crystal; symmetry; case; functional; remark; result; measured
Ni7Fe3Mn2; Fmmm; ε_biax = -0.5% in the (001) plane; DFT (PBEsol); -; "longest distance from Mn to its first shell of neighbours 2.561 Å; strain normal to the (001) plane 0.373 %"; -
ScZr3Si4; Imm2; +3% biaxial strain in the (001) plane; DFT (LDA); -; density of states within about 0.2 eV of the Fermi level 0.508 states/eV per atom; -
GeBiSbTe4; I-4m2; -; PET-OMat-S (machine-learned potential); without LO-TO splitting; top optical phonon 121 cm⁻¹; -
SnPb4S5; Immm; -; DFT (r2SCAN); -; volume 26.3 Å³ per atom; -
InSbSeTe2; -; sheet; DFT (PBE); doubtful; electron affinity 4.80 eV; -
ordered PbZr0.5Ti0.5O3; P4/mmm; -; WC; doubtful; hole mass (harmonic mean over directions) 0.448 m_e; -
ordered TiCl1.5Br1.5; -; two-dimensional (2D) nanosheet, biaxial strain ε∥ = +0.5%; DFT (PBEsol); -; "largest spin moment on one atom 0.730 μB; energy relative to the unstrained cell -0.111 meV/atom; mean in-plane stress, positive in tension 0.195 N/m"; -
In3Mn2FeO9; Cmc21; -; PBE+U; -; volume 12.2 Å³ per atom; -
Al2PtCo; P3m1; -; MACE-MPA-0 (machine-learned potential); -; volume 14.3 Å³ per atom; -
NiK2O2; I4/mmm; ε_biax = -3.6% in the (001) plane; DFT (PBEsol); without LO-TO splitting; top optical phonon 825 cm⁻¹; -
TaLaPb2O6; Pmm2; -; DFT (PBEsol); -; mean electron mass 0.40 electron masses; -
Ba4NaSb3O; I4/mcm; -; DFT (PBEsol); -; hole mass (harmonic mean over directions) 0.673 m_e; -
rock-salt BaTe; Fm-3m; +2.4% uniaxial strain along [001]; DFT (LDA); -; "energy relative to the unstrained cell 5.272 meV/atom; uniaxial stress, positive in tension 1.780 GPa"; -
SnPtSe4; -; sheet; DFT (PBE); -; ionization potential 5.50 eV; -
SnTe; F-43m; -; DFT (PBEsol); -; volume 44.5 Å³ per atom; SnTe (Fm-3m): volume 31.55 Å³/atom (diffraction)
B1 HfC; -; -; PET-OMat-S (machine-learned potential); -; volume 12.5 Å³ per atom; -
HFeSe2; Pnnm; +4.5% biaxial strain in the (100) plane; MACE-MPA-0 (machine-learned potential); -; volume 15.3 Å³ per atom; -
GaSb; -; ε_biax = +3% in the (001) plane; RPBE+D3; -; volume 30.5 Å³ per atom; -
Mn2Ca3O7; Cmcm; ε_biax = -2.4% in the (001) plane; DFT (LDA); -; net moment 0.50 μB per atom; -
KH2PO3S; Cm; +1% biaxial strain in the (100) plane; DFT (PBEsol); -; volume 14.3 Å³ per atom; unstrained KH2PO3S (Cm): volume 14.40 Å³/atom (293 K, diffraction)
Mg3Zn3S5Te; P3m1; -; PET-OMAD-S (machine-learned potential); -; "elastic constant C44 16.51 GPa; Poisson's ratio (Hill average) 0.343; longitudinal speed of sound in a polycrystal 4.989 km/s; transverse speed of sound in a polycrystal 2.442 km/s; elastic Debye temperature 289.9 K"; -
ordered Mg0.75Zn0.25O; Pm-3m; -; rigid-ion Morse (force field); -; energy relative to the R3m structure -51.28 meV/atom; -
ordered SnS1.5Se0.5; Ima2; ε_biax = +2% in the (001) plane, all other strains zero; SevenNet-0 (machine-learned potential); -; "energy relative to the unstrained cell 4.340 meV/atom; mean in-plane stress, positive in tension 1.323 GPa"; -
PaCl4; I41/amd; lattice fixed to that of PaBr4; DFT (PBEsol); -; lowest optical phonon at the zone centre (negative if imaginary) 35.60 cm⁻¹; -